DFT results

| crystal | space group | system | expt. | theory | calculated direct gap E_g,dir [eV] |
|---|---|---|---|---|---|
| B4 zinc oxide | - | - | band gap = 3.35 eV (hexagonal) | GLLB-SC | 2.322 |
| BiSbSeTe2 | R3m | - | - | PBE+D3(BJ) | 0.209 |
| Zn6TeS2Se3 | C2 | - | - | DFT (PBEsol) | 1.279 |
| CdCl2 (cadmium chloride) | R-3m | isolated sheet, number of layers: 2 | bulk CdCl2 (R-3m): band gap = 6.4 eV (single crystal, near-normal-incidence reflectance) | HSE06@PBE | 5.030 |
| In2AlP2Sb(010) | Imm2 | 10.6 Å thick | - | DFT (PBE) | 0.654 |
| WMoTe4 | Cm | isolated sheet, number of layers: 3 | - | r2SCAN+rVV10 | 1.043 |
| InGaAlAs3(11-20) | P3m1 | 8.2 Å thick | - | hybrid DFT (HSE06) | 1.992 |
| K2MgH2F2 | I4/mmm | (001) surface, 13.3 Å film | - | DFT (PBEsol) | 3.749 |
| HfPtSe4 | C2/m | - | - | HSE06@PBE | 1.055 |
| Sb2Se3 (antimony selenide) | Pnma | isolated sheet, number of layers: 4 | bulk Sb2Se3 (orthorhombic, Pnma): smallest direct gap = 1.17 eV (298 K) | HSE06@PBE | 1.310 |
| ZnSe (zinc selenide) | - | (110)-cut slab, thickness ≈ 8 Å, O substituted for the outermost Se | - | PBE0@PBE | 2.208 |
| thortveitite-type cadmium pyrovanadate(110) | - | 11.1 Å thick | - | B3LYP | 4.495 |
| rock salt potassium fluoride(001) | - | 13.6 Å thick | bulk KF (rock-salt, Fm-3m): band gap = 11.0 eV (approximate) | PBE+D3(BJ) | 5.167 |
| InSe (indium monoselenide) | R3m | - | smallest direct gap = 1.35 eV (rhombohedral) | HSE06@PBE | 0.890 |
| HfSSe | P3m1 | isolated sheet, number of layers: 2 | - | DFT (PBE) | 1.612 |
| In2O2ClBr | Pmm2 | - | - | GLLB-SC | 3.910 |
| Nb2O5 (niobium pentoxide) | Pmmn | - | Nb2O5 (orthorhombic T-phase, Pbam): band gap = 3.42 eV (powder, UV-vis spectroscopy) | LAK | 3.437 |
| KO3Br | - | (11-20)-cut slab, around 12 Å in thickness | - | DFT (r2SCAN) | 4.572 |
| Sn2Sb2SeTe4 | Cm | (010) surface, 12.2 Å film | - | DFT (PBEsol) | 0.382 |
| MoSeS (molybdenum sulfide selenide) | Pm | isolated sheet, layer number N = 1 | - | GLLB-SC | 2.212 |
| cotunnite-type SrH2 | Pnma | (001) surface, 10.8 Å film | - | HSE06@PBE | 4.026 |
| MgO | Fm-3m | (110) surface, 7.5 Å film | bulk MgO (Fm-3m): band gap = 7.8 eV | HSE06@PBE | 3.461 |
| Pb2SSe(110) | P4mm | 9.2 Å thick | bulk PbS0.5Se0.5 (alloy, Fm-3m): band gap = 0.33 eV (300 K) | DFT (r2SCAN) | 1.196 |
| alpha-PbO2-type tin dioxide(100) | Pbcn | 9.5 Å thick | SnO2 (Pbcn): band gap = 3.79 eV (film, (100) face, optical transmittance) | DFT (PBEsol) | 1.269 |
| CuPt-ordered GaAlAs2 | R3m | (11-20) surface, 16.0 Å film | - | DFT-LDA | 1.031 |
| Na2LiF3 | P-3m1 | - | - | DFT (PBE) | 6.514 |
| B1 strontium telluride | - | - | smallest direct gap = 3.6 eV (optical spectroscopy) | WC | 2.413 |
| BN (boron nitride) | P-6m2 | isolated sheet, layer number N = 1 | BN (hexagonal (layered), P63/mmc): smallest direct gap = 6.42 eV (film, 300 K, photocurrent excitation spectroscopy) | GLLB-SC | 7.881 |
| Ga3Sb2P | Imm2 | - | - | HSE06@PBE | 0.777 |
| zinc-blende CdSe | F-43m | (110) surface, 4.3 Å film | bulk CdSe (zincblende, F-43m): band gap = 1.7 eV (300 K) | PBEsol+D3(BJ) | 1.940 |
| In5P2As2Sb(100) | Imm2 | 4.4 Å thick | - | PBE+D3(BJ) | 1.544 |
| ScGaN2(11-20) | P3m1 | 8.4 Å thick | - | DFT (PBEsol) | 1.887 |